compound; space group; functional; atomic volume [Å3/atom]; observed
LaCs2F5; Pnma, #62; PBE0; 22.3; -
Li3Cu3MgNiO8; R-3m; r2SCAN+U; 8.8; -
Ag2BiGeO5; P21/c; r2SCAN+rVV10; 14.6; -
AlMn2Nd2GeSi2; Amm2, #38; r2SCAN; 19.6; -
Bi2AuTh4As; P4/mmm, #123; r2SCAN+rVV10; 30.8; -
GaScSb2; P3m1, #156; r2SCAN+rVV10; 26.8; -
GaMnSi; P4/nmm, #129; r2SCAN; 14.1; -
Ca3TiOS4; P1; r2SCAN; 20.7; -
CuGa2RhS5; P1; r2SCAN+rVV10; 18.9; -
NbPTe3Se; P2, #3; r2SCAN+rVV10; 25.6; -
Ni2B; I4/mcm; r2SCAN; 8.5; volume = 8.82 Å³/atom (diffraction)
Cr2PtFeCuTe4; P3m1, #156; r2SCAN; 24.2; -
MoN6; P-3m1, #164; PBEsol; 11.9; -
GaSc2N3; Pnma, #62; r2SCAN; 13.7; -
Bi3Ga4As; P-43m, #215; r2SCAN+rVV10; 29.1; -
W4Fe2Ge; P4/nmm; r2SCAN; 14.6; -
Ru4Co19Lu6; F-43m, #216; r2SCAN; 14.1; -
rhenium diboride (ReB2); P6_3/mmc, #194; r2SCAN; 9.1; -
yttrium aluminum garnet (Y3Al5O12); Pm, #6; r2SCAN; 10.0; Y3Al5O12 (Ia-3d): volume = 10.80 Å³/atom (293 K, diffraction)
ZrNbFe4; F-43m; r2SCAN+rVV10; 14.1; -
bismuth orthovanadate (BiVO4); C222_1, #20; r2SCAN; 16.0; BiVO4 (Pbcn): volume = 13.51 Å³/atom (diffraction)
CTeO5; P2_1/c, #14; r2SCAN+rVV10; 14.8; -
Mn2CrNb3Ge3; Amm2, #38; LDA; 13.9; -
Mn2CsSbBr2; P-4m2, #115; r2SCAN; 33.7; -